{"compound": "ordered Mg₀.₄Zn₀.₆S", "space_group": "R3m, no. 160", "system": "Sb_{Mg} (site 2 of 2), site fraction 1/8", "method": "PW91", "remark": "doubtful: it includes the strain energy of another functional's geometry", "substitution energy [eV]": 4.8}
{"compound": "NbP (niobium phosphide)", "space_group": "P6̄m2, no. 187", "method": "DFT (PBEsol)", "density of electronic states g(E) within roughly 0.2 eV on either side of the Fermi level [states/eV per atom]": 0.289, "mean carrier speed at the Fermi energy [10⁵ m/s]": 3.050}
{"compound": "ordered AlP₀.₅As₀.₅", "space_group": "Cm, no. 8", "method": "r2SCAN meta-GGA", "hole effective mass (harmonic mean over directions) [mₑ]": 0.324}
{"compound": "baddeleyite-type hafnium oxide(010)", "system": "10.3 Å thick film", "method": "DFT (PBEsol)", "conduction band minimum below the vacuum level [eV]": 1.7, "observed": "HfO2 (phase not stated): electron affinity = 2.7 eV"}
{"compound": "ordered Ga₀.₅Al₀.₅(100)", "space_group": "Cmmm, no. 65", "system": "6.1 Å thick film", "method": "DFT (PBEsol)", "⟨d_NN⟩ [Å]": 2.826, "geometric slab thickness excluding atomic radii [Å]": 4.257, "separation of the closest pair of atoms [Å]": 2.768}
{"compound": "β-NiMn", "system": "Pt_{Ni}, 12.5% Pt doping", "method": "DFT (PBEsol)", "a [Å]": 2.901, "⟨d_NN⟩ (dopant site, 8-fold coordination) [Å]": 2.565, "ΔV/V (per-atom volumes) [%]": 3.259}
{"compound": "TiO₂ (titanium dioxide)", "space_group": "Pnma, no. 62", "system": "Sn_{Ti}, site fraction 1/8", "method": "WC", "calculated largest gap near E_F [eV]": 2.826, "calculated HOMO-LUMO energy gap ΔE_HL [eV]": 2.826, "observed": "undoped TiO2 (phase not stated): band gap = 3.03 eV (300 K)"}
{"compound": "3R-WS2", "space_group": "R3m", "system": "sheet, 3 layers", "method": "r2SCAN+D3(BJ)", "remark": "doubtful", "conduction band minimum below the vacuum level [eV]": 4.0}
{"compound": "AlTaO₄ (aluminum tantalate)", "space_group": "P2/c, no. 13", "system": "(001) slab, 4.9 Å thick film", "method": "HSE06@PBE", "conduction band minimum below the vacuum level [eV]": 3.4}
{"compound": "TaNbC", "space_group": "P3m1", "method": "PET-OMat-S (machine-learned potential)", "remark": "without LO-TO splitting", "top zone-centre optical mode [cm⁻¹]": 630}
{"compound": "geikielite (magnesium titanate)", "space_group": "R3̄, no. 148", "system": "(0001) slab, 9.2 Å thick film", "method": "SevenNet-l3i5 (machine-learned potential)", "E_surf [J m-2]": 1.0}
{"compound": "ordered Hf₀.₇₅Zr₀.₂₅N", "space_group": "P4/mmm, no. 123", "system": "Zr_{Hf}⁰ (site 2 of 2), 32-atom host supercell", "method": "DFT (PBEsol)", "density of electronic states g(E) within roughly 0.4 eV on either side of the Fermi level [states/eV per atom]": 0.311}
{"compound": "w-indium nitride", "system": "Hg_{In}, site fraction 1/18", "method": "DFT (PBEsol)", "remark": "doubtful", "net magnetic moment of the simulation cell (spin only) [Bohr magnetons]": 0.445, "largest local magnetic moment (spin contribution) [Bohr magnetons]": 0.048}
{"compound": "ordered Ge₀.₅Si₀.₅O₂", "space_group": "P2₁/c, no. 14", "method": "r2SCAN meta-GGA", "remark": "doubtful: it includes the strain energy of another functional's geometry", "formation enthalpy [eV/atom]": -2.4}
{"compound": "In4Ga2P3Sb3", "space_group": "Pmm2", "system": "Ge substituting for Sb (site 1 of 3), 1 in 6", "method": "DFT (PBEsol)", "a [Å]": 4.177, "unit-cell parameter b [Å]": 4.254, "c-axis length [Å]": 18.43, "⟨d_NN⟩ (dopant site, 4-fold coordination) [Å]": 2.611, "ΔV/V (per-atom volumes) [%]": -1.923}
{"compound": "alpha-germanium selenide", "space_group": "Pnma, no. 62", "system": "two-dimensional (2D) nanosheet, 2L", "method": "HSE06@PBE", "calculated bandgap energy [eV]": 1.5, "observed": "GeSe (Pnma): band gap = 1.26 eV (nanostructure, 4 layers, diffuse reflectance)"}
{"compound": "AuCrS₂", "space_group": "R3̄m, no. 166", "system": "Cᵢ⁰, supercell size: 32 atoms, reference: pure elements", "method": "DFT (PBEsol)", "ΔE_f [eV]": 3.4}
{"compound": "α′-gallium(III) sulfide(010)", "space_group": "Cc, no. 9", "system": "9.8 Å thick film", "method": "DFT (PBE)", "E_surf [J m-2]": 0.4}
{"compound": "Li4RhH4", "space_group": "I4/m", "system": "N substituting for H, 1 in 16", "method": "AM05", "density of electronic states g(E) within roughly 0.4 eV on either side of the Fermi level [states/eV per atom]": 0.135}
{"compound": "TaSe₂ (tantalum diselenide)", "space_group": "P6₃/mmc, no. 194", "system": "vanadium-on-Ta substitution, site fraction 1/8", "method": "PBE+D3(BJ)", "density of electronic states g(E) within roughly 0.4 eV on either side of the Fermi level [states/eV per atom]": 0.599, "spin polarisation of the electronic states near the Fermi level [%]": -0.93, "net magnetic moment of the simulation cell (spin only) [Bohr magnetons]": 2.088, "largest local magnetic moment (spin contribution) [Bohr magnetons]": 1.174}
{"compound": "Li₃N (lithium nitride)", "space_group": "P6/mmm, no. 191", "system": "V_{Li}⁰ (2-fold site), 32-atom supercell at +1% (0001) epitaxial strain", "method": "DFT-LDA", "net magnetic moment of the simulation cell (spin only) [Bohr magnetons]": 0.934, "largest local magnetic moment (spin contribution) [Bohr magnetons]": 0.138}
{"compound": "Hf₂TaC₃", "space_group": "I4/mmm, no. 139", "method": "DFT (PBEsol)", "density of electronic states g(E) within roughly 0.2 eV on either side of the Fermi level [states/eV per atom]": 0.223}
{"compound": "ordered Cd₀.₅Hg₀.₅Te(112̄0)", "space_group": "P3m1, no. 156", "system": "9.2 Å thick film", "method": "DFT (PBE)", "conduction band minimum below the vacuum level [eV]": 3.9}
{"compound": "wurtzite boron phosphide", "system": "P_{B}⁰, 36-atom host supercell", "method": "DFT (PBE)", "average outward movement of the atoms coordinating the defect site [Å]": 0.207, "largest atomic shift in the host crystal [Å]": 0.226}
{"compound": "CdCu2", "space_group": "I4/mmm", "system": "(110) surface, 6.5 Å film", "method": "DFT (PBE)", "vacuum work function [eV]": 4.4}
{"compound": "TiW(010)", "space_group": "Cmmm, no. 65", "system": "11.3 Å thick film", "method": "DFT (PBEsol)", "vacuum work function [eV]": 4.7}
{"compound": "Ca3SnSe4", "space_group": "Pmmm", "system": "neutral Ca-on-Sn antisite, 32-atom cell, from the pure elements", "method": "DFT (PBEsol)", "ΔE_f [eV]": -3.3}
{"compound": "PbSnSTe", "space_group": "R3m", "system": "(11-20) surface, 8.6 Å film", "method": "DFT (PBEsol)", "valence band maximum below the vacuum level [eV]": 4.5}
{"compound": "Hf5Zr2N7", "space_group": "R-3m", "method": "DFT-LDA", "density of electronic states g(E) within roughly 0.4 eV on either side of the Fermi level [states/eV per atom]": 0.304}
{"compound": "SnPtS₂Se₂", "space_group": "Pm, no. 6", "system": "two-dimensional (2D) nanosheet, 2L", "method": "vdW-DF-cx", "remark": "doubtful", "conduction band minimum below the vacuum level [eV]": 5.2}
{"compound": "BiSbTe(112̄0)", "space_group": "P3m1, no. 156", "system": "6.6 Å thick film", "method": "DFT (PBEsol)", "calculated minimum direct band gap [eV]": 0.463}
{"compound": "Ti3MoSi2C6", "space_group": "C2", "system": "(100) surface, 4.8 Å film", "method": "DFT (PBEsol)", "E_surf [J m-2]": 1.7}